Calculated properties

At the PBE+D3(BJ) level, LiInNF (R3m) shows a theoretical band gap of 0.90 eV.
At the AM05 level, Ba2AlNbO6 (Fm-3m) shows a hole eff. mass (directional harmonic avg.) of 1.146 m0, a G_Hill of 112.0 GPa, a Young's modulus (Voigt–Reuss–Hill average) of 277.2 GPa, a Poisson's ratio (Hill) of 0.237 and a longitudinal wave speed cL in a polycrystal of 7.095 km s⁻¹.
At the DFT-LDA level, kyanite (Al₂SiO₅) (remark: doubtful: it includes the strain energy of another functional's geometry) shows a formation enthalpy of -3.28 eV per atom. In the lab, it shows a formation enthalpy of -2594.3 kJ/mol (kyanite, 298 K).
According to PET-OMat-S (machine-learned potential), HfSiC₂ (P3m1) has a mean atomic volume of 13.3 A^3/atom.
According to GFN1-xTB (tight binding), 4H-SiC (P6₃mc) ((10-10) in-plane biaxial strain of -1%) has a me* of 0.54 m0. In experiments on unstrained SiC (4H, P63mc), the electron mass is 0.36 m_e (300 K).
According to PBE0@PBE, MgZn3O4 (Amm2) (-2.4% biaxial strain in the (010) plane) has a theoretical minimum vertical band gap of 3.869 eV. As measured, MgZn3O4 (alloy, P63mc) has a band gap of 3.83 eV (film, optical absorption).
At the r²SCAN level, CsBaI₃ (Pnma) (-1.5% uniaxial strain parallel to [001]) shows a longest Ba–X distance (X = first-shell neighbor) of 3.719 Å and an average strain perpendicular to the loading direction of 0.451 %.
According to r²SCAN, Sc₅InN₆ (P2/m) ((001) in-plane biaxial strain of +0.8%) has a me* of 0.33 m0.